Calculated properties

| Crystal | Symmetry | Case | Method | Mean atomic volume [Å³/atom] | expt. |
|---|---|---|---|---|---|
| H₄NI | P4/nmm | - | PBEsol+D3(BJ) | 12 | - |
| inverse perovskite PbSr₃O | - | +1% equibiaxial strain in (110) | HISS+SOC | 28 | unstrained PbSr3O (Pm-3m): volume 27.32 Å³/atom (diffraction) |
| Ba3PdAs4 | Immm | - | HSE06 hybrid DFT | 30 | - |
| V₃Mo₅ intermetallic | P4/mmm | 16 GPa | PET-OMat-S (machine-learned potential) | 14 | - |
| NiPt2Fe | P4/mmm | - | DFT (PBEsol) | 13 | - |
| BiIn₄Sb₂Se | I4̄2m | - | BEEF-vdW | 38 | - |
| TeSe₃ | R3̄c | - | r2SCAN meta-GGA | 25 | - |
| calcium aluminum indium oxide Ca₂AlIn₃O₈ | Pm | - | HSE06 hybrid DFT | 13 | - |
| tantalum nickel silicide TaNi₂Si₂ | I4/mmm | 10 GPa | DFT (PBEsol) | 12 | - |
| Lu₄Au₃Li intermetallic | P4/mmm | - | HSE06 hybrid DFT | 22 | - |
| ZrHfSe₂Te₂ | P3̄m1 | +0.5% equibiaxial strain in (0001) | HSE06+D3(BJ) | 26 | - |
| Nb5Ir | Cmmm | - | r2SCAN+SOC | 17 | - |
| In₂Rb₂As₂O | C2/m | - | HSE06 hybrid DFT | 28 | - |
| VPO₅ | P4/nmm | - | BEEF-vdW | 13 | VPO5 (Pnma): volume 11.87 Å³/atom (diffraction) |
| Hg₄MgSTe₄ | I4̄m2 | - | r2SCAN meta-GGA | 33 | - |
| MgCN2 | R-3m | -1% biaxial strain in the (11-20) plane | mBEEF | 11 | - |
| calcium magnesium arsenide CaMg₅As₄ | P3̄m1 | -1.5% equibiaxial strain in (101̄0) | r2SCAN+rVV10 | 22 | - |
| WZnAl₂ intermetallic | I4̄m2 | +2% equibiaxial strain in (001) | SOGGA | 15 | - |
| As₅P₃ | P1 | - | rVV10 | 23 | - |
| CaS2 | I4/mcm | - | DFT-LDA | 19 | - |
| titanium niobium tungsten nitride TiNb₂WN₄ | Pmm2 | - | DFT (PBEsol) | 10 | - |
| rubidium sodium niobium selenide Rb₂NaNbSe₄ | I4̄2m | - | HISS | 32 | - |
| Ti2InC | P63/mmc | - | DFT-LDA | 14 | - |
| MgZn2SeTe2 | P3m1 | +1.2% uniaxial strain along [0001] | MS-PBEl | 29 | - |